Task: estimate the PET-OMAD-S+D3(BJ) (machine-learned potential) result for S<sub>4</sub>Se<sub>5</sub> (space group P1, no. 1).
Answer: mean atomic volume 21.2 A^3/atom

Task: estimate the DFT-PBEsol result for a neutral arsenic vacancy defect (VAs) in AsCuMg (space group P4/nmm, no. 129) (24-atom host supercell, chemical potentials taken from the elemental phases) (remark: doubtful: it includes the strain energy of another functional's geometry).
Answer: defect formation enthalpy ΔH<sub>f</sub> 2.18 eV

Q: What does DFT-PBE give for a neutral gold vacancy defect (VAu) (4-fold site) in tetragonal AuBr<sub>3</sub>Cs (30-atom supercell)?
A: The total spin moment per cell is 1 μ_B and the maximum local spin moment is 0.233 μ_B.

Task: estimate the DFT-r2SCAN result for AlTaO4 (space group Cmmm).
Answer: unit-cell parameter a 6.384 Å, lattice parameter b 6.492 Å and c 2.991 Å

Q: What does PET-MAD-S 1.6 (machine-learned potential) give for AuGa (100) (space group Pnma, no. 62) (12.4 Å thick)?
A: The surface energy γ is 0.90 J m⁻².

Q: What does PBE+D3(BJ) give for Be<sub>3</sub>O<sub>4</sub>Zn (010) (space group Amm2, no. 38) (17.0 Å thick)?
A: The IP is 6.54 eV.

Task: estimate the DFT-r2SCAN result for Se substituting for S in zinc-blende ZnS (space group F-43m) (1 in 16).
Answer: unit-cell parameter a 5.406 Å, avg. dopant–NN distance (4 neighbors) 2.427 Å and relative change in volume per atom 0.954 %

Q: What does DFT-PBEsol give for As<sub>2</sub>Ba<sub>2</sub>Cd (space group Cmc2<sub>1</sub>, no. 36)?
A: The mean atomic volume is 31.4 A^3/atom.
As measured, it has a volume of 32.18 Å³/atom (150 K, diffraction).

Q: What does DFT-PBEsol give for a neutral nitrogen vacancy defect (VN) (next to 2 Mo and 4 Ti) in MoN<sub>2</sub>Ti (space group C2/m, no. 12) (32-atom supercell)?
A: The electronic DOS in a window of about ±0.4 eV centered on the Fermi energy is 0.410 states/eV per atom.

Q: What does rev-vdW-DF2 give for alpha-Bi2SeO5 (space group Aem2)?
A: The computed maximum gap around the Fermi energy is 2.779 eV and the computed HOMO-LUMO gap is 2.779 eV.

Q: What does DFT-PBE give for strontium at the potassium position (SrK) (site 1 of 4) in BiK<sub>6</sub>S<sub>8</sub>Sb (space group Cm, no. 8) (with 8.33% strontium)?
A: The unit-cell parameter a is 11.44 Å, the lattice parameter b is 10.98 Å, the c is 7.750 Å, the avg. dopant–NN distance (13 neighbors) is 3.616 Å and the relative change in volume per atom is -1.955 %.

Task: estimate the DFT-PBEsol result for a neutral Ge vacancy in PbSiGe2 (space group P-4m2) (32-atom cell).
Answer: average outward relaxation of the first-neighbor shell around the defect -0.410 Å and largest host-atom relaxation distance 0.674 Å

Q: What does DFT-PBEsol give for D03 Fe3Ga (space group Fm-3m)?
A: The electronic DOS in a window of about ±0.2 eV centered on the Fermi energy is 0.811 states/eV per atom, the mean Fermi speed is 2.583 10⁵ m/s, the DOS spin polarization near E<sub>F</sub> is -41.53 % and the maximum local spin moment is 2.365 μ_B.
When Fe3Ga (Fm-3m) is measured, the ordered moment is 2.5 μB (for Fe).

Task: estimate the PBE+D3 result for ordered Cd<sub>0.5</sub>Zn<sub>0.5</sub>S (11-20) (space group P3m1, no. 156) (5.9 Å thick).
Answer: computed band gap 2.29 eV

Q: What does DFT-PBE give for awaruite (FeNi<sub>3</sub>) (remark: doubtful)?
A: The electronic DOS in a window of about ±0.4 eV centered on the Fermi energy is 0.876 states/eV per atom.

Q: What does DFT-PBEsol give for Bi<sub>2</sub>O<sub>2</sub>Te (101) (space group I4/mmm, no. 139) (7.6 Å thick)?
A: The CBM depth below vacuum is 3.20 eV.

Task: estimate the PBE+D3(BJ) result for a sheet of Ta2Nb2SSe7 (space group Cm) (2 layers) (remark: doubtful).
Answer: electron work function 4.87 eV

Task: estimate the DFT-PBEsol result for phosphorus at the nitrogen position (PN) (next to 2 Hf and 4 Ti) in ordered Hf<sub>0.5</sub>Ti<sub>0.5</sub>N (space group P4/mmm, no. 123) (with 25% phosphorus).
Answer: electronic DOS in a window of about ±0.4 eV centered on the Fermi energy 0.482 states/eV per atom

Q: What does DFT-PBEsol give for phosphorus at the carbon position (PC) (site 6 of 6) in C<sub>2</sub>SiTi (space group P3m1, no. 156) (on 1 of 18 sublattice sites)?
A: The energy of substitution is 0.44 eV.

Q: What does DFT-PBE give for scandium at the titanium position (ScTi) (next to 6 Se) in ordered TiS<sub>0.5</sub>Se<sub>1.5</sub> (space group P3m1, no. 156) (on 1 of 8 sublattice sites) (remark: doubtful: it includes the strain energy of another functional's geometry)?
A: The energy of substitution is -0.17 eV.

Q: What does DFT-PBE give for GeN<sub>4</sub>Si<sub>2</sub> (010) (space group P2<sub>1</sub>/m, no. 11) (5.9 Å thick)?
A: The CBM depth below vacuum is 4.67 eV.

Q: What does DFT-r2SCAN give for η-AuSn<sub>4</sub> (001) (space group Ccce, no. 68) (9.7 Å thick) (remark: doubtful: it includes the strain energy of another functional's geometry)?
A: The surface energy γ is 0.44 J m⁻².

Q: What does DFT-PBE give for BaCa5 (space group C2/m)?
A: The mean atomic volume is 45.3 A^3/atom.

Q: What does PBE+D3(BJ) give for a sheet of MoWS4 (space group Cm) (3 layers) (remark: doubtful)?
A: The IP is 5.09 eV.